## ordered In0.5Al0.5N (P3m1, No. 156)
r²SCAN+D3(BJ) results
minimum optical phonon frequency ω_min at the Γ point (imaginary modes negative): 150.3 1/cm
average ε_∞: 5.573
polarization-averaged long-wavelength refractive index: 2.361

## As2BIn2N (P3m1, No. 156), pressure: 4.5 GPa
LDA results
average DOS within approximately ±0.2 eV of the Fermi level: 0.380 states/eV per atom

## InLuO3 (R-3c, No. 167)
SCAN results
remark: doubtful: it includes the strain energy of another functional's geometry
formation energy: -2.70 eV per atom

## hcp Co (P63/mmc), +2.4% biaxial strain in the (0001) plane
SevenNet-0 (machine-learned potential) results
remark: without LO-TO splitting
highest Γ-point phonon frequency: 270 1/cm

## AuCdSb (P4/nmm, No. 129), pressure: 4 GPa
CHGNet 0.3.0 (machine-learned potential) results
cell volume per atom: 24.7 A^3/atom

## CuS3Ta (Pnma, No. 62), (001) in-plane biaxial strain of +1%
r²SCAN results
unit-cell parameter a: 9.648 Å
b-axis lattice constant: 3.548 Å
c: 11.77 Å
density: 5.616 g/cm³
nearest-neighbor distance averaged over all atoms: 2.278 Å
minimum distance from S to its nearest neighbors: 2.269 Å
measured: CuS3Ta (Pnma): a = 9.49, b = 3.53, c = 11.82 Å (diffraction, on the paper's own axes)

## ordered W0.5Mo0.5Te2 (P-6m2, No. 187), (0001)-plane biaxial strain: -2.4%, cell clamped out of plane
rev-vdW-DF2 results
calculated energy gap: 0.62 eV

## rock salt CHf (Fm-3m, No. 225)
PW91 results
remark: without LO-TO splitting
highest Γ-point phonon frequency: 424 1/cm

## MgNiSe2 (Cm, No. 8)
PET-OMat-S (machine-learned potential) results
K_0: 48 GPa

## CoAl (R-3m)
WC results
net spin moment: 0.33 Bohr magnetons per atom

## ordered Ti0.5Hf0.5Si (Pmmm, No. 47)
TPSS results
calculated energy gap: 0.00 eV

## Ba2O6TiZr (P4/mmm, No. 123), (110) in-plane biaxial strain of -1%
GGA-PBEsol results
cell volume per atom: 13.4 A^3/atom